Simulation summary

Q: What does r2SCAN give for ScAl3 [I4/mmm]?
A: The shear modulus is 71.6 GPa, the Young's modulus is 170 GPa, the Poisson ratio is 0.19, the density is 3.02 g/cm³, the hydrostatic bulk modulus is 90.6 GPa and the universal anisotropy index is 0.18.
In the lab, ScAl3 (L1_2, Pm-3m) shows a shear modulus of 68 GPa (298 K) and a bulk modulus of 99 GPa (298 K). In the lab, ScAl3 (Pm-3m) shows a Young's modulus of 164.2 GPa (polycrystal, ultrasonic pulse echo), a Poisson's ratio of 0.201 and a density of 3.032 g/cm³ (X-ray density).